Benchmark for KNdPdO3 (C2/m)

Volume
- calculated, DFT-PBE: 16.17 Å³/atom
- calculated, DFT-r2SCAN: 15.61 Å³/atom
- calculated, r2SCAN+U+rVV10: 15.32 Å³/atom
- calculated, DFT-HSE06: 15.66 Å³/atom
- lab: 15.45 Å³/atom (294 K, diffraction)